WInO4 [Cmmm]
functional: vdW-DF-cx
atomic volume: 12.3 Å³ per atom

Pt4S3Se3Te2 [P3m1]
functional: r²SCAN+rVV10
atomic volume: 22.1 Å³ per atom

ordered Hg0.2Zn0.8Te [R3m]
functional: MACE-MPA-0 (machine-learned potential)
atomic volume: 31.2 Å³ per atom

Ti5VC3N3 [P3m1]
functional: PBEsol
atomic volume: 9.4 Å³ per atom

BiGaSe3 [R3m]
functional: r²SCAN+D3(BJ)
atomic volume: 25.2 Å³ per atom

Ti2ZrNi [P4/mmm]
functional: HISS
atomic volume: 16.5 Å³ per atom

YRu [Pm-3m]
functional: OFR2
atomic volume: 19.1 Å³ per atom

Na2PbHgCl6 [R3], +0.75% strain applied along the [1-100] axis
functional: r2SCAN
atomic volume: 27.0 Å³ per atom

Li3TaSSe3 [R3m]
functional: PBEsol
atomic volume: 29.2 Å³ per atom

Zn2LaSi2 [P4/mmm]
functional: PET-OMAD-S (machine-learned potential)
atomic volume: 18.0 Å³ per atom

In3GaAlSb5 [Cm]
functional: BLYP
atomic volume: 36.1 Å³ per atom

Ga3P2As [P3m1]
functional: PET-OMAD-S (machine-learned potential)
atomic volume: 20.9 Å³ per atom

aluminum monoxycarbide (Al2CO) [P-4m2], (001)-plane biaxial strain: +2%
functional: PBEsol
atomic volume: 11.2 Å³ per atom

KLi2LaP2 [P-3m1]
functional: LDA
atomic volume: 21.7 Å³ per atom

KSnBrI2 [P21/m]
functional: rVV10
atomic volume: 37.6 Å³ per atom

BeCu2GeTe4 [I-4]
functional: r2SCAN
atomic volume: 25.6 Å³ per atom

TiSiO4 [Cmmm], at 20 GPa
functional: rigid-ion Morse (force field)
atomic volume: 8.8 Å³ per atom

cubic perovskite strontium metasilicate, -1.6% strain applied along the [110] axis
functional: PBEsol
atomic volume: 9.7 Å³ per atom
experiment: unstrained SrSiO3 (C2/c): volume 14.92 Å³/atom (293 K, diffraction)

Mo3AlGa2Sb3 [Fmm2], (100)-plane biaxial strain: -1.6%
functional: r²SCAN+SOC
atomic volume: 16.7 Å³ per atom

BaSrCd4In2Ga2 [Amm2]
functional: LDA
atomic volume: 24.3 Å³ per atom

TiMoSi2C4 [P3m1], external pressure of 16 GPa
functional: optB88-vdW
atomic volume: 11.0 Å³ per atom

ordered CdS0.2Te0.8 [I-4m2]
functional: r2SCAN
atomic volume: 33.1 Å³ per atom

RbKNaRhH6 [P3m1]
functional: PET-OMAD-S (machine-learned potential)
atomic volume: 16.8 Å³ per atom

HfSnS4 [P3m1], (0001)-plane biaxial strain: +1.5%
functional: rev-vdW-DF2
atomic volume: 23.4 Å³ per atom